compound & space group & functional & result & measured \\
\hline
tungsten trifluoride & R-3, No. 148 & r2SCAN+U & density 6.82 g/cm³; energy above competing phases 89 meV/atom & - \\
lanthanum tungsten nitride & Pna21, No. 33 & HSE06 hybrid DFT & calculated least direct gap 1.52 eV; density 9.45 g/cm³ & LaWN3 (R3c): smallest direct gap = 2.2 eV (powder) \\
Tl7Cs2I9 & Fmm2, No. 42 & DFT (PBE) & magnetic moment 0.00 μB per atom & - \\
Lu5CsSe8 & C2/m, No. 12 & HSE06 hybrid DFT & calculated band gap 2.07 eV & - \\
Gd3BO6 & Cmc21, No. 36 & DFT (PBE) & magnetic moment 0.00 μB per atom & - \\
AlRu3Ti3Ge2 & P-62m, No. 189 & r2SCAN meta-GGA & density 7.86 g/cm³; energy above competing phases 58 meV/atom; cohesive energy 5.64 eV/atom; states at Fermi level 0.39 per eV per atom & - \\
silicon disulfide & I-42d, No. 122 & rev-vdW-DF2 & formation energy -0.57 eV per atom & SiS2 (Ibam): formation enthalpy = -250 kJ/mol (298 K, thermochemical tables) \\
H3PO2Cl & P1 & r2SCAN+D4 & magnetic moment 0.00 μB per atom & - \\
PdCs2I2Br4 & I4/mmm, No. 139 & r2SCAN+rVV10 & bulk modulus 18 GPa & - \\
W3V4 & I4/mmm, No. 139 & r2SCAN meta-GGA & density 12.49 g/cm³; cohesive energy 6.14 eV/atom; states at Fermi level 1.03 per eV per atom & - \\
Mn2Ni3Bi2O12 & R3, No. 146 & r2SCAN meta-GGA & magnetic moment 0.42 μB per atom & - \\
KMnO2 & I-42d & r2SCAN meta-GGA & magnetic moment 0.00 μB per atom & - \\
CuLaF6 & R-3m, No. 166 & r2SCAN meta-GGA & density 5.49 g/cm³; cohesive energy 4.69 eV/atom & - \\
SrScF5 & Immm & r2SCAN+rVV10 & shear modulus 25.6 GPa; Young's modulus 68.2 GPa & - \\
Al2O2ClF & P21/m, No. 11 & vdW-DF-cx & density 2.89 g/cm³; energy above competing phases 22 meV/atom & - \\
Pb2OF2 & P42/nmc & r2SCAN meta-GGA & formation energy -2.05 eV per atom & - \\